## CdZnSeTe (space group P3m1)
HSE06@PBE results
calculated energy band gap: 1.54 eV

## Co2FeZn (space group P4/mmm)
DFT-PBE results
calculated energy band gap: 0.00 eV

## CuPt-ordered In₀.₅Al₀.₅P
GW (G0W0@PBEsol) results
calculated energy band gap: 2.04 eV
observed: In0.5Al0.5P (alloy, F-43m): smallest direct gap = 2.61 eV (film, 6e+17 carriers per cm³, p-type cladding layer in laser structure, photoreflectance)

## Ba1 Mg1 O7 Te2 (space group Ama2, #40)
DFT-PBE results
calculated energy band gap: 1.82 eV

## naquite (FeSi), uniaxial strain ε = +0.8% along [111]
GW (G0W0@PBEsol) results
remark: doubtful: the gap is so narrow that the bands may be crossed or inverted
calculated energy band gap: 0.14 eV
observed: unstrained FeSi (B20, P213): band gap = 0.06 eV (approximate value)

## N5 Sc3 Y2 (space group R3̄m, #166), (0001)-plane biaxial strain: -3%
DFT-PBE results
calculated energy band gap: 0.00 eV

## Al4 As1 P2 Sb1 (space group Cm, #8)
r2SCANh results
calculated energy band gap: 1.56 eV

## Li1 N1 Zn1 (space group P2₁/c, #14)
HSE06@PBE results
calculated energy band gap: 1.28 eV
observed: Li1 N1 Zn1 (F-43m): band gap = 1.91 eV (at an unstated temperature)

## In3 Te4 (space group Fd3̄m, #227)
r2SCAN+D4 results
calculated energy band gap: 0.00 eV

## NaAg (space group Fd-3m)
DFT-PBEsol results
calculated energy band gap: 0.00 eV

## Mg4PbSiO8 (space group F-43m)
PBE0 results
calculated energy band gap: 4.14 eV

## Ga2 In2 Sr1 (space group Imm2, #44), (010)-plane biaxial strain: -0.8%
DFT-PBEsol results
calculated energy band gap: 0.00 eV

## ordered AlSe₀.₇₅S₀.₂₅ (space group P3m1, #156), in the Ga₄Se₃S lattice
rev-vdW-DF2 results
calculated energy band gap: 0.99 eV

## ordered CdS₀.₆₂₅Se₀.₃₇₅ (space group P3m1, #156)
HSE06@PBE results
calculated energy band gap: 1.52 eV

## ordered Cd₀.₂Mg₀.₈O (space group I4̄m2, #119), (001)-plane biaxial strain: -2.4%
WC results
calculated energy band gap: 1.73 eV

## Pb4Se3S (space group Pm-3m)
HSE06@PBE results
calculated energy band gap: 0.68 eV

## ScAlO₃ perovskite, (010)-plane biaxial strain: -0.75%
DFT-PBEsol results
calculated energy band gap: 4.76 eV

## Hf1 Nb1 S1 Se1 Te2, free-standing 2D crystal, +2.4% in-plane uniaxial strain perpendicular to the shortest lattice vector
DFT (LDA) results
calculated energy band gap: 0.00 eV

## Ge2 Pb1 Sn1 (space group P4̄m2, #115), uniaxial strain ε = -0.75% along [100]
DFT (LDA) results
calculated energy band gap: 0.00 eV

## Ga3AlO6 (space group Cm), +1.6% uniaxial strain along [010]
HSE06@PBE results
calculated energy band gap: 4.10 eV
observed: Al0.5Ga1.5O3 (alloy, monoclinic beta, C2/m): band gap = 5.15 eV (film, XPS energy loss onset)

## S2 Si1 (space group P2₁/c, #14)
GW (G0W0@PBE) results
calculated energy band gap: 4.33 eV

## Ge1 Si3 Ti1 Zr1 (space group C2, #5)
DFT-PBE results
calculated energy band gap: 0.00 eV

## Ga1 In1 N1 Sb1 (space group Pmc2₁, #26), uniaxial strain ε = -1% along [001]
DFT-r2SCAN results
calculated energy band gap: 0.00 eV

## Ge2 O8 Si1 Zr1 (space group Cmmm, #65), (001)-plane biaxial strain: +0.8%
HSE06@PBE results
calculated energy band gap: 4.00 eV